DFT results

According to PET-OMAD-S (machine-learned potential), La2CuAl (P4/mmm) (remark: doubtful: it relaxed to a cell whose proportions differ from the given one's by over 8%) has a cell volume per atom of 24 Å^3/atom. According to PBE, Ga5AlSb6 (P3m1) (P = 1.5 GPa) has a cell volume per atom of 29 Å^3/atom. According to LAK, NiSi2 (Fm-3m) has a cell volume per atom of 13 Å^3/atom. In the lab, NiSi2 (Fm-3m) shows a volume of 13.17 Å³/atom (diffraction). According to PBEsol, Zn6S3SeTe2 (Pmm2) has a cell volume per atom of 22 Å^3/atom. According to PBEsol, PSN (P4/mmm) has a cell volume per atom of 13 Å^3/atom. At the PET-OMat-S (machine-learned potential) level, Sr6Ru2ZnO12 (C2/m) shows a cell volume per atom of 14 Å^3/atom. At the PBE+D3(BJ) level, Bi2InSbTe6 (R3m) (-1.2% biaxial strain parallel to (0001)) shows a cell volume per atom of 32 Å^3/atom. According to PET-MAD-S 1.6 (machine-learned potential), InGa2AlP4 (Cm) (+2% biaxial strain parallel to (010)) has a cell volume per atom of 22 Å^3/atom. According to PBEsol, O3-potassium chromite (remark: not the ground state) has a cell volume per atom of 12 Å^3/atom. Experimentally, it has a volume of 11.97 Å³/atom (diffraction). According to PBE, Al8P3As5 (Cm) (ordering with Cm symmetry, 50% of pairs unlike) has a cell volume per atom of 22 Å^3/atom. According to PBEsol, bismuth antimonide (P2/c) (+1% biaxial strain parallel to (001)) has a cell volume per atom of 33 Å^3/atom. At the PET-OMat-S (machine-learned potential) level, Pb2FeCoO6 (Fm-3m) shows a cell volume per atom of 12 Å^3/atom.